First-principles data

Crystal  Space group  System  Theory  Remark  Top optical phonon [cm⁻¹]  experimental value
monoclinic AgCdAlS3  Cm  -  DFT-PBEsol  without LO-TO splitting  468  -
monoclinic CdHgSe2  Cm  -  Stillinger-Weber (force field)  without LO-TO splitting  246  -
MgCaO2  R-3m  on the lattice of MgCdO2  DFT-PBEsol  without LO-TO splitting  525  -
Ti5Ir4Al  P4/mmm  -  MACE-MPA-0 (machine-learned potential)  without LO-TO splitting  318  -
monoclinic Cl (chlorine)  P21/c  at 4.5 GPa  rVV10  without LO-TO splitting  411  Cl (Cmce) at ambient pressure: highest zone-centre phonon = 539 cm⁻¹ (Raman spectroscopy)
rhombohedral Sr2BiNbO6  R-3  -  MACE-MPA-0 (machine-learned potential)  without LO-TO splitting  685  -
Ti2Sn  I4/mmm  -  DFT-PBEsol  without LO-TO splitting  264  -
tetragonal NbZn2  I4/mmm  -  HSE03  without LO-TO splitting  210  -
trigonal CaMg5As4  P-3m1  -  hybrid DFT (HSE06)  without LO-TO splitting  288  -
tetragonal Na3Pd  I4/mmm  -  DFT (r2SCAN)  without LO-TO splitting  172  -
tetragonal TiIrRhIn  I-4m2  (001) in-plane biaxial strain of +1%  PET-OMAD-S (machine-learned potential)  without LO-TO splitting  228  -
tetragonal K5AgO2S  P4/mmm  in the unit cell of K5AuO2S  SevenNet-l3i5 (machine-learned potential)  without LO-TO splitting  541  -
rhombohedral Cd4SSeTe2  R3m  -  DFT (r2SCAN)  without LO-TO splitting  267  -
Zn2STe  R3m  +5.4% shear strain between [0001] and [1-100]  DFT (r2SCAN)  without LO-TO splitting  326  -
Ni3PdC  Pm-3m  -  N12  without LO-TO splitting  530  -
orthorhombic AlBN2  Pmc21  (100) in-plane biaxial strain of -3.6%  DFT-PBEsol  without LO-TO splitting  1094  -